Q: What does DFT (r2SCAN) give for Ta2MoN3 (R32) (-1% uniaxial strain along [0001])?
A: The computed energy gap is 0.0 eV.

Task: estimate the DFT-PBEsol result for MgIn2S4 (P-42m, #111) (on the lattice of MgIn2Se4).
Answer: computed energy gap 1.4 eV

Task: estimate the hybrid DFT (HSE06) result for MgCd2ZnTe4 (R3m, #160).
Answer: computed smallest direct gap 1.781 eV

Q: What does DFT-PBEsol give for RbMgAuS2 (Cmme)?
A: The lowest zone-center optical phonon frequency (negative if imaginary) is 16.55 cm⁻¹, the ε∞ (isotropic average) is 4.917 and the orientationally averaged refractive index in the long-wavelength limit is 2.217.

Task: estimate the DFT-PBEsol result for Zr2PtPdAl2 (P-6m2, #187).
Answer: mean density of states in a window of roughly ±0.2 eV centred on EF 0.546 states/eV per atom, GH 51.16 GPa, Young's modulus (Voigt–Reuss–Hill average) 137.6 GPa, single-crystal elastic constant C11 273.0 GPa, single-crystal elastic constant C12 120.2 GPa and single-crystal elastic constant C13 107.4 GPa

Q: What does DFT-PBEsol give for AgSn3 (P4/mmm) (remark: doubtful)?
A: The lowest zone-center optical phonon frequency (negative if imaginary) is 10.70 cm⁻¹.

Task: estimate the GW (G0W0@r2SCAN) result for CsRbPb2F6 (Pm, #6).
Answer: computed energy gap 6.6 eV

Task: estimate the B3LYP result for InGa4AlAs6 (P3m1, #156).
Answer: computed smallest direct gap 1.293 eV

Task: estimate the PET-MAD-S 1.6 (machine-learned potential) result for NaBrCl2 (P63/mmc).
Answer: single-crystal elastic constant C11 17.60 GPa, single-crystal elastic constant C12 9.77 GPa, single-crystal elastic constant C13 17.04 GPa, single-crystal elastic constant C33 68.61 GPa and single-crystal elastic constant C44 -0.49 GPa

Q: What does PET-OMAD-S (machine-learned potential) give for ZrW (Fd-3m, #227) (remark: without LO-TO splitting)?
A: The highest optical phonon frequency at Γ is 215 cm⁻¹.

Task: estimate the rVV10 result for Al2SeSBr2 (P-1) (on the lattice of Al2SeSCl2) (remark: without LO-TO splitting).
Answer: highest optical phonon frequency at Γ 474 cm⁻¹

Q: What does optPBE-vdW give for Mg2ScAl3O8 (Cm, #8)?
A: The electron effective mass m* is 1.37 mₑ.

Q: What does DFT (LDA) give for PbSi5C6 (Pmm2, #25)?
A: The lowest zone-center optical phonon frequency (negative if imaginary) is 110.8 cm⁻¹.

Task: estimate the DFT (r2SCAN) result for BiSbO3 (Pna21, #33).
Answer: lowest zone-center optical phonon frequency (negative if imaginary) 34.28 cm⁻¹, ε∞ (isotropic average) 4.940 and orientationally averaged refractive index in the long-wavelength limit 2.223

Task: estimate the DFT-PBEsol result for Pb4CdSTe4 (R-3m, #166) (at 2 GPa).
Answer: cell volume per atom 29 Å3/atom

Q: What does PET-OMAD-S (machine-learned potential) give for CaInSe2 (P4/mmm, #123)?
A: The cell volume per atom is 25 Å3/atom.

Q: What does SCAN give for NaTlS5 (Cm)?
A: The computed energy gap is 1.5 eV.

Q: What does hybrid DFT (HSE06) give for ScAu4 (I4/m) (+0.8% uniaxial strain along [110])?
A: The lowest zone-center optical phonon frequency (negative if imaginary) is 74.14 cm⁻¹.

Q: What does TASK give for Sn2GeSTe2 (P3m1, #156)?
A: The hole eff. mass (directional harmonic avg.) is 1.634 mₑ.

Task: estimate the DFT-PBEsol result for δ1-MoN.
Answer: compression modulus 379 GPa
Experimentally, MoN (P63mc) has a bulk modulus of 345 GPa (powder, synchrotron X-ray diffraction in a diamond anvil cell).

Q: What does GFN1-xTB (tight binding) give for Ga4P3As (R-3m, #166)?
A: The cell volume per atom is 19 Å3/atom.

Task: estimate the DFT-PBEsol result for Cu4Si (I4/m, #87).
Answer: compression modulus 168 GPa

Q: What does vdW-DF-C09 give for Ag2ZnGeTe2Se2 (P1, #1)?
A: The cell volume per atom is 27 Å3/atom.

Task: estimate the GFN1-xTB (tight binding) result for TiMoS3Se (P3m1, #156) (+2.25% uniaxial strain along [11-20], other dimensions held) (remark: doubtful: it relaxed to a cell whose proportions differ from the given one's by over 8%).
Answer: computed energy gap 0.0 eV

Task: estimate the hybrid DFT (HSE06) result for φ-AgIn2 (remark: without LO-TO splitting).
Answer: highest optical phonon frequency at Γ 175 cm⁻¹

Q: What does GAM give for TiWRu4Al2 (P4/mmm, #123)?
A: The cell volume per atom is 14 Å3/atom.

Task: estimate the PET-OMat-S (machine-learned potential) result for Sr2IrRhIn4 (Amm2, #38).
Answer: formation energy from the elements -0.5 eV per atom

Q: What does SevenNet-0+D3(BJ) (machine-learned potential) give for GaCl3 (P-1, #2) (at 3 GPa)?
A: The lowest zone-center optical phonon frequency (negative if imaginary) is 56.40 cm⁻¹.

Task: estimate the PET-OMat-S (machine-learned potential) result for CaPb2SnTe4 (P2/m, #10) (+2.4% uniaxial strain along [001], other dimensions held).
Answer: total energy per atom referenced to zero strain 3.852 meV atom⁻¹ and σ_uniaxial (tensile > 0) 1.453 GPa

Task: estimate the DFT (r2SCAN) result for SrB2PtO6 (R-3, #148) (at 2 GPa) (remark: without LO-TO splitting).
Answer: highest optical phonon frequency at Γ 1288 cm⁻¹

Q: What does r2SCAN-L give for ilmenite-type ZnGeO3 (R-3)?
A: The computed energy gap is 2.6 eV.

Q: What does DFT-PBEsol give for TiGe (Pnma, #62) (on the lattice of ZrGe)?
A: The lowest zone-center optical phonon frequency (negative if imaginary) is 78.06 cm⁻¹.